triclinic Li2ZnTiH8 (No. 2), ε_[001] = +3%, uniaxial; GGA-PBE; theoretical lowest direct band-gap energy E_dir: 1.250 eV
hexagonal Ca2SbH (No. 187), at 6 GPa; GW (G0W0@PBE); theoretical lowest direct band-gap energy E_dir: 2.904 eV
trigonal CdZnTe2 (No. 156), (0001) biaxial strain, ε = +1%; HSE06@PBE; theoretical lowest direct band-gap energy E_dir: 1.444 eV
rhombohedral HgZnSe2 (No. 160); PBEsol+D3(BJ) (remark: doubtful: the gap is so narrow that the bands may be crossed or inverted); theoretical lowest direct band-gap energy E_dir: 0.034 eV
h-BN (P63/mmc), +2% uniaxial strain along [1-100]; r2SCAN+rVV10; theoretical lowest direct band-gap energy E_dir: 4.046 eV; vs measured: BN (hexagonal (h-BN), P63/mmc): smallest direct gap = 6.45 eV (film, doped, 300 K, photocurrent excitation spectroscopy)
tetragonal Ge2ZrTiO6 (No. 123); HSE; theoretical lowest direct band-gap energy E_dir: 2.724 eV
monoclinic ScGa3O6 (No. 8); HSE; theoretical lowest direct band-gap energy E_dir: 4.562 eV
CaRh2O4 (Fd-3m), +3% uniaxial strain along [111]; GGA-PBEsol; theoretical lowest direct band-gap energy E_dir: 1.173 eV
Pb7Bi4Se13 (C2/m), -0.5% uniaxial strain along [100]; r2SCAN+rVV10; theoretical lowest direct band-gap energy E_dir: 0.697 eV; vs measured: unstrained Pb7Bi4Se13 (monoclinic, C2/m): band gap = 0.29 eV
rhombohedral In2Ga2P3As (No. 160), ε_[0001] = +3%, uniaxial; HSE; theoretical lowest direct band-gap energy E_dir: 0.764 eV
Hf2TiO6 (P-3m1), on the lattice of Hf2ZrO6; GGA-PBEsol; theoretical lowest direct band-gap energy E_dir: 1.867 eV
rhombohedral MgZnO2 (No. 166); PBE+D3; theoretical lowest direct band-gap energy E_dir: 2.899 eV; vs measured: MgZnO2 (alloy, P63mc): band gap = 4.5 eV (film)